With r²SCAN+rVV10, we obtain for PaO(BO3) [C2/m, #12] an average volume per atom of 14.4 Å³ per atom.
Calculations on LaLuO3 [Cm] with r2SCAN yield an enthalpy of formation of -3.72 eV per atom.
With HSE06, we obtain for Be2Ga5P5Se2 [Imm2, #44] a magnetic moment of 0.00 μB/atom.
With r2SCAN, we obtain for Y2Cu2O5(001) surface [Pnma, #62] a surface energy σ of 0.97 J/m^2.
Calculations on Nb24O25 [P4/mmm] with r2SCAN yield a shear modulus G of 129 GPa and an E-modulus of 331 GPa.
Calculations on LiRuAl2 [Fm-3m, #225] with r2SCAN yield an average volume per atom of 13.4 Å³ per atom.
With r2SCAN, we obtain for Lu2Zn6Th2O6S7 [P3m1, #156] a ρ of 6.19 g cm⁻³, a decomposition energy ΔE_d (compound minus competing phases) of 72 meV atom⁻¹ and a cohesive energy of 5.18 eV per atom.
Calculations on RaBa(O2)2 [C2/m, #12] with r²SCAN+rVV10 yield a magnetic moment of 0.00 μB/atom.
With r2SCAN, we obtain for Ba6Ti3Te2O18(321) surface [Immm, #71] a surface energy σ of 0.81 J/m^2.
Calculations on Bi3Sc9N8 [P-3m1, #164] with r2SCAN yield a magnetic moment of 0.00 μB/atom.
Calculations on CaTa2O6 (calcium metatantalate) [P-31m, #162] with r2SCAN yield an average volume per atom of 13.3 Å³ per atom. Experimentally, CaTa2O6 (Pnma) has a volume of 12.41 Å³/atom (diffraction).
Calculations on DyRuGeSi [P21/m] with r2SCAN yield an average volume per atom of 18.2 Å³ per atom.
Calculations on KBa3GeSe3 [I-43m] with HSE06 yield a theoretical E_g^dir of 1.79 eV and a theoretical band gap including spin-orbit coupling of 1.67 eV.
With r2SCAN, we obtain for CsSr3Nb4O13 [P4/mmm, #123] a shear modulus G of 56 GPa and an E-modulus of 142 GPa.
Calculations on GaTe (gallium monotelluride) [R3m, #160] with HSE06+D3 yield an enthalpy of formation of -0.40 eV per atom. In experiments on GaTe (C2/m), the formation enthalpy is -78 kJ/mol (298 K, calorimetry).
Calculations on LuNb4Se8 [P6_3/mmc, #194] with r²SCAN+rVV10 (remark: the magnetic order is undecided) yield a magnetic moment of 0.04 μB/atom.
Calculations on MgPt7 [Fm-3m, #225] with r2SCAN yield a ρ of 18.96 g cm⁻³, a decomposition energy ΔE_d (compound minus competing phases) of -18 meV atom⁻¹, a cohesive energy of 5.53 eV per atom and a Fermi-level density of states of 1.14 per eV per atom.
With r²SCAN+rVV10, we obtain for Al4SeS3 [P6_3/mmc, #194] a B_0 of 34 GPa.
With r²SCAN+rVV10, we obtain for Mg12AsTe10Br [P-42m] a magnetic moment of 0.00 μB/atom.
Calculations on Ag2ZnSiSe4(032) surface [Pc, #7] with r²SCAN+rVV10 (remark: perhaps lowered by a distortion) yield a surface energy σ of 0.41 J/m^2.
With HSE06, we obtain for RaTiN2 [Cmce, #64] a theoretical E_g^dir of 2.55 eV and a theoretical band gap including spin-orbit coupling of 2.55 eV.
With r²SCAN+U, we obtain for Bi2Mg7O10 [P21] a magnetic moment of 0.00 μB/atom.
With r2SCAN, we obtain for La7Cu8RhO16 [P-1] an average volume per atom of 17.1 Å³ per atom.
With r2SCAN, we obtain for LaNiAsO [P4/nmm, #129] a shear modulus G of 40 GPa and an E-modulus of 104 GPa.